Computed values

* 4H-Ag (#194): DFT (PBEsol) unit cell dimension a 2.870 Å, lattice constant c 9.365 Å, theoretical density 10.72 g/cc, avg. NN distance r_NN 2.868 Å, shortest nearest-neighbor distance 2.868 Å [measured: a = 2.886, c = 10 Å (diffraction); Ag (Fm-3m): density = 10.51 g/cm³ (hammered)]
* In₃PSb₂ (#156), (11-20) surface, film 6.7 angstroms in thickness: DFT (PBE) theoretical smallest valence-to-conduction band gap at the same k-point 0.572 eV
* GeSiO4 (Cmmm), (010) surface, 15.3 Å film: DFT (PBEsol) surface energy per unit area 1.15 J/m²
* MoC, (10-10) film, about 10 Å thick, with As for the outermost C: DFT (PBE) N(E) within ~0.2 eV of E_F 0.601 states/eV per atom
* PdNiGeSi (Pmc21), (010) surface, 18.2 Å film: PET-OMat-S (machine-learned potential) surface energy per unit area 1.28 J/m²
* GaN, S replacing N (S_N), 1 of 18 replaced: DFT (PBE) (remark: doubtful: it includes the strain energy of another functional's geometry) substitution energy 1.60 eV
* KMo₃Se₃ (#176), Cl replacing Se (Cl_Se), 1 of 12 replaced: r2SCAN+D3(BJ)-ATM (remark: doubtful) substitution energy 0.52 eV
* AlN₃Sc₂ (#12): DFT (r2SCAN) unit cell dimension a 9.685 Å, b-axis length 4.428 Å, lattice constant c 6.153 Å, theoretical density 4.200 g/cc, avg. NN distance r_NN 2.105 Å, conventional unit cell angle β 107.8 degrees
* cubic F₃MgRb: HSE06@PBE theoretical width of the largest electronic gap close to E_F 9.187 eV, theoretical HOMO-LUMO energy gap ΔE_HL 9.187 eV
* AlMgPt₂ (#4): DFT (PBEsol) N(E) within ~0.2 eV of E_F 0.409 states/eV per atom
* Ge₂N₈Si₃Sn (#6): DFT (PBEsol) unit cell dimension a 7.891 Å, b-axis length 3.048 Å, lattice constant c 7.984 Å
* FeAlF5 (Immm), (100) surface, 7.2 Å film: DFT (PBEsol) surface energy per unit area 0.65 J/m²
* CsCl-type FeV, (110) surface, film 6.0 angstroms in thickness: DFT-LDA N(E) within ~0.2 eV of E_F 1.058 states/eV per atom, largest atomic spin magnetic moment 0.043 μB
* CoNiSi2As2 (R3m), (11-20) surface, 8.2 Å film: PET-OMat-S (machine-learned potential) surface energy per unit area 0.76 J/m²
* Sc3Ga5BAl3N12 (P31m): DFT (PBEsol) ΔE_f -1.02 eV/atom
* Sn2GeSe6, sheet: HSEsol electron affinity 5.24 eV
* Ru2P (Pnma), (010) surface, 5.8 Å film: DFT (PBEsol) vacuum work function 4.97 eV
* MgCdS2 (R3m), (11-20) surface, 8.1 Å film: r2SCAN+D4 (remark: doubtful: it includes the strain energy of another functional's geometry) surface energy per unit area 0.63 J/m²
* MgN₂Si (#166), (11-20) surface, film 4.2 angstroms in thickness: DFT (r2SCAN) surface energy per unit area 2.86 J/m²
* Al4PSb3 (I-42m): HSE06@PBE theoretical electronic band gap 1.64 eV
* Al₂Cu, slab cut parallel to the (101) plane, thickness: approx. 8 Å: DFT (r2SCAN) vacuum work function 4.53 eV
* CdLi (#166): DFT (PBEsol) ΔE_f -0.16 eV/atom
* CoNiSi₂V₂ (#115): DFT (r2SCAN) largest atomic spin magnetic moment 0.552 μB
* MoNiP₂ (#194), neutral antisite Ni on the Mo sublattice (Ni_Mo), relative to the pure elements, supercell of 32 atoms: DFT (PBE) (remark: doubtful: it includes the strain energy of another functional's geometry) formation energy E_f 2.11 eV